Calculated properties

PBEsol+D3(BJ) run on SeS (P4/mmm) finished: volume per atom = 18.5 Å^3/atom
DFT-PBEsol run on Sc₃Al₂N₅ (I4/mmm, No. 139) finished: volume per atom = 10.2 Å^3/atom
DFT-PBEsol run on InBAs₂ (R3m, No. 160) finished: volume per atom = 20.3 Å^3/atom
revPBE+U run on Sn₂ZrTiO₆ (R3m, No. 160) finished: volume per atom = 14.3 Å^3/atom
GFN1-xTB (tight binding) run on Ga₄PAs₂Sb (P-42m, No. 111) finished: volume per atom = 24.8 Å^3/atom
DFT-PBEsol run on Sn₃Ge₄C₃ (Cm, No. 8) finished: volume per atom = 18.8 Å^3/atom
DFT-PBEsol run on chalcopyrite magnesium silicon arsenide finished: volume per atom = 23.4 Å^3/atom
LAK run on rocksalt rubidium fluoride finished: volume per atom = 22.1 Å^3/atom; vs observed: volume = 22.43 Å³/atom (diffraction)
DFT (LDA) run on HfTi3N4 (Pm-3m) finished: volume per atom = 9.7 Å^3/atom
MS2 run on Na2TiWO6 (R3) finished: volume per atom = 11.3 Å^3/atom
DFT-PBEsol run on Na₄PtO₄ (I4/m, No. 87) finished: volume per atom = 13.2 Å^3/atom
EAM (force field) run on gold finished: volume per atom = 17.0 Å^3/atom; vs observed: volume = 16.88 Å³/atom (293 K, diffraction)
DFT-PBEsol run on Pd₃PtSe₄S₄ (P-1, No. 2) finished: volume per atom = 20.6 Å^3/atom
DFT-PBE run on ZnBi₂O₆ (Pmn2₁, No. 31) finished: volume per atom = 14.0 Å^3/atom
DFT (LDA) run on Cs₂PdBiAs (Amm2, No. 38) finished: volume per atom = 34.3 Å^3/atom
PBE+D3(BJ) run on SnGeBi₄Te₈ (Cm, No. 8) finished: volume per atom = 32.3 Å^3/atom
MACE-MPA-0+D3(BJ) (machine-learned potential) run on Ga₄Te₂SeS (Cm, No. 8) finished: volume per atom = 26.4 Å^3/atom
MACE-MPA-0 (machine-learned potential) run on diamond-cubic Ge (Fd-3m) finished: volume per atom = 23.4 Å^3/atom; vs observed: volume = 22.63 Å³/atom (298 K, diffraction)
DFT-PBEsol run on In₄Ga₂Al₃Sb₃As₆ (Cm, No. 8) finished: volume per atom = 27.1 Å^3/atom
DFT-PBEsol run on SnGe4Si (Imm2) finished: volume per atom = 24.2 Å^3/atom
DFT-PBE run on HfTiN₂ (P-6m2, No. 187) finished: volume per atom = 10.7 Å^3/atom
DFT (LDA) run on MoReS₄ (C2/m, No. 12) finished: volume per atom = 16.6 Å^3/atom
RPBE+D3 run on Cd₄TeS₃ (P-43m, No. 215) finished: volume per atom = 27.7 Å^3/atom
DFT-PBE run on Cd₂Zn₂SeTe₃ (R3m, No. 160) finished: volume per atom = 31.2 Å^3/atom
rev-vdW-DF2 run on AlN (F-43m) finished: volume per atom = 10.6 Å^3/atom; vs observed: AlN (P63mc): volume = 10.43 Å³/atom (diffraction)
PET-MAD-S 1.6 (machine-learned potential) run on rhombohedral sodium metaniobate (R3c, No. 161) finished: volume per atom = 11.9 Å^3/atom; vs observed: volume = 11.93 Å³/atom (84 K, diffraction)
DFT (r2SCAN) run on NaLiNb₂O₆ (R3, No. 146) finished: volume per atom = 12.0 Å^3/atom
DFT-PBEsol run on BaSrZrTiO₆ (Pmm2, No. 25) finished: volume per atom = 13.5 Å^3/atom
PET-OMat-S (machine-learned potential) run on chalcopyrite copper indium selenide finished: volume per atom = 25.4 Å^3/atom; vs observed: volume = 24.29 Å³/atom (diffraction)
PET-OMat-S (machine-learned potential) run on TiNb₂Al₉ (C2/m, No. 12) finished: volume per atom = 16.0 Å^3/atom
PET-OMat-S (machine-learned potential) run on Pb2NiWO6 (Fm-3m) finished: volume per atom = 13.1 Å^3/atom
DFT-PBEsol run on Cd₂NF (R-3m, No. 166) finished: volume per atom = 14.4 Å^3/atom